DFT results

Compound	Space group	Case	experiment	Theory	Remark	Volume per atom [Å^3/atom]
Sr₂CuGa₃	P-6m2	-	-	SevenNet-0 (machine-learned potential)	-	25
LiBiF₆	P312	-	LiBiF6 (R-3): volume = 13.55 Å³/atom (diffraction)	r²SCAN	-	13
MgPb₃S₂Se₂	Pmm2	-	-	HSE	-	26
Ba₂AuAs	Fm-3m	-	-	PET-OMAD-S (machine-learned potential)	-	30
LaPb2	I41/amd	-	-	r2SCAN+rVV10	-	33
SrO₂	Cmcm	-	SrO2 (I4/mmm): volume = 13.76 Å³/atom (diffraction)	PBE0-1/3	-	17
BeLiVO₄	I-4	(100) in-plane biaxial strain of +1.5%	-	SevenNet-0 (machine-learned potential)	-	12
D022 Pd₃In	-	at 2.5 GPa	-	PET-OMat-S (machine-learned potential)	-	16
RuCoNiAl3	P4mm	+2% biaxial strain in the (110) plane	-	HSE	-	12
CuGaBr₄	C2	-	-	GGA-PBEsol	-	29
Ni₂Cu₂Al	I4/mmm	-	-	r²SCAN	-	11
Zr₂VCN	C2	-	-	LDA	-	13
B1 GaN	-	-	GaN (P63mc): volume = 11.52 Å³/atom (diffraction)	GFN1-xTB (tight binding)	-	11
InGa₂Zn	Pmmm	-	-	GGA-PBEsol	-	19
Sc₃In₃GaN₇	R3m	-	-	PET-OMat-S (machine-learned potential)	-	12
Fr₂KScI₆	Fm-3m	-	-	PET-MAD-S 1.6 (machine-learned potential)	-	48
Ba2Mg2SiGe	Pmc21	-	-	GGA-PBEsol	-	27
CdZnSnSe₄	I-4	(001) in-plane biaxial strain of -1%	-	PET-MAD-S 1.6 (machine-learned potential)	-	27
CuAt	F-43m	-	-	GGA-PBEsol	-	29
Ta2Li	P21/m	-	-	LDA	-	17
PtAg	Pm-3m	-	-	r²SCAN	-	16
ordered BeSe₀.₄Te₀.₆	I-4m2	at 12 GPa	-	GFN1-xTB (tight binding)	-	18
Mn₂Ge	P6₃/mmc	-	-	PET-OMat-S (machine-learned potential)	-	13
Zn₄Si	Im-3m	-	-	r²SCAN	-	18
Zr₂Au₃	P4/nmm	-	-	HSE	-	19
In4GaP4As	Imm2	-	-	GGA-PBEsol	-	25
stannite-type Cu₂CdSnSe₄	-	-	volume = 24.26 Å³/atom (diffraction)	SOGGA	-	24
AuAlS₂	C2/c	-	-	PET-OMat-S (machine-learned potential)	-	19
MgMnNi₄Au₂N₂	I4/mmm	(100) in-plane biaxial strain of -3%	-	r2SCAN+rVV10	not the ground state	11
Rh₂Ni₃	Immm	(100) in-plane biaxial strain of -1.5%	-	HSE	-	12
Zn₂LaCu	F-43m	-	-	r²SCAN	-	19
cubic HgTe	F-43m	-	volume = 33.50 Å³/atom (diffraction)	PET-OMat-S (machine-learned potential)	-	37